Simulation summary

Task: estimate the r2SCAN+DMFT at 300 K with a fixed double counting, paramagnetic result for Co21Sn2B6 (space group Fm-3m, #225) (double counting: fixed, bands: r2scan, kelvin: 300).
Answer: paramagnet's gap by DMFT 0.0 eV, paramagnet's largest lasting local moment along one axis by DMFT 0.28 μB and largest instantaneous local moment along one axis by DMFT 1.56 μB

When Fe (Im-3m) is measured, the band gap is 0 eV (a metal, no gap).
Task: estimate the r2SCAN+DMFT at 600 K with a fixed double counting, paramagnetic result for Fe (space group Fm-3m, #225) (double counting: fixed, bands: r2scan, kelvin: 600).
Answer: paramagnet's gap by DMFT 0.0 eV, paramagnet's largest lasting local moment along one axis by DMFT 1.63 μB and largest instantaneous local moment along one axis by DMFT 2.32 μB

Task: estimate the PBEsol+DMFT at 600 K with a fixed double counting, paramagnetic result for LaTi2Pd2 (space group C2/m, #12) (double counting: fixed, bands: pbesol, kelvin: 600).
Answer: paramagnet's gap by DMFT 0.0 eV, mass enhancement by DMFT 1.38, electronic heat capacity coefficient γ by DMFT, per formula unit 25.7 mJ/(mol K²), lasting local moment by DMFT 0.53 μB and instantaneous local moment by DMFT 1.722 μB

Q: What does r2SCAN+DMFT at 600 K with a fixed double counting, paramagnetic give for YNiSn3 (space group Pbcm, #57)?
A: The paramagnet's gap by DMFT is 0.0 eV, the mass enhancement by DMFT is 1.07, the electronic heat capacity coefficient γ by DMFT, per formula unit is 5.2 mJ/(mol K²), the largest instantaneous local moment along one axis by DMFT is 0.97 μB and the paramagnet's largest lasting local moment along one axis by DMFT is 0.05 μB.

Q: What does PBEsol+DMFT at 600 K with a fixed double counting, paramagnetic give for VNiGe (space group Pnma, #62)?
A: The paramagnet's gap by DMFT is 0.0 eV, the mass enhancement by DMFT is 1.67, the electronic heat capacity coefficient γ by DMFT, per formula unit is 11.6 mJ/(mol K²), the instantaneous local moment by DMFT is 2.1 μB and the lasting local moment by DMFT is 0.75 μB.

Task: estimate the PBEsol+DMFT at 600 K with a fixed double counting, paramagnetic result for HfTi2N2 (space group Immm).
Answer: paramagnet's gap by DMFT 0.0 eV, mass enhancement by DMFT 1.20, electronic heat capacity coefficient γ by DMFT, per formula unit 5.7 mJ/(mol K²), instantaneous local moment by DMFT 1.526 μB and lasting local moment by DMFT 0.10 μB

Q: What does r2SCAN+DMFT at 600 K with a fixed double counting, paramagnetic give for MgTi4N5 (space group Immm)?
A: The paramagnet's gap by DMFT is 0.0 eV, the mass enhancement by DMFT is 1.20, the electronic heat capacity coefficient γ by DMFT, per formula unit is 7.9 mJ/(mol K²), the largest instantaneous local moment along one axis by DMFT is 1.41 μB and the paramagnet's largest lasting local moment along one axis by DMFT is 0.10 μB.

Q: What does r2SCAN+DMFT at 600 K with J = 1.05 eV, paramagnetic give for Ruddlesden-Popper Sr2CoO4 (j: 1.05, double counting: following, bands: r2scan, kelvin: 600)?
A: The paramagnet's gap by DMFT is 0.0 eV and the largest instantaneous local moment along one axis by DMFT is 1.565 μB.